First-principles data

Fe₂Co (space group I4/mmm) / r2SCAN / net magnetic moment μ 2.47 μ_B/atom
Ti₂CuPd₅ (space group I4/mmm), ε_biax = -3.6% in the (001) plane / PBEsol+SOC / net magnetic moment μ 0.14 μ_B/atom
Mg₃Sc₄Rh (space group P4/mmm) / optB88-vdW (remark: doubtful) / net magnetic moment μ 0.00 μ_B/atom
LaMn2Si2 (space group I4/mmm) / vdW-DF-cx / net magnetic moment μ 0.69 μ_B/atom; vs expt.: net moment = 0.688 μB/atom (give or take 0.08, the ferromagnetic component of a canted order, at 3 K, by neutron diffraction, on a powder)
Sc2TiMnAu8 (space group I4/mmm) / AM05 / net magnetic moment μ 0.37 μ_B/atom
TaMnRu₂ (space group P4/mmm) / WC / net magnetic moment μ 0.95 μ_B/atom
ScSbNi₂O₆ (space group R3), ε_biax = -0.5% in the (112̄0) plane / HSE06 (remark: not the ground state) / net magnetic moment μ 0.40 μ_B/atom
Fe3GaAl2 (space group P4/mmm), -3.6% biaxial strain in the (001) plane / r2SCAN / net magnetic moment μ 0.84 μ_B/atom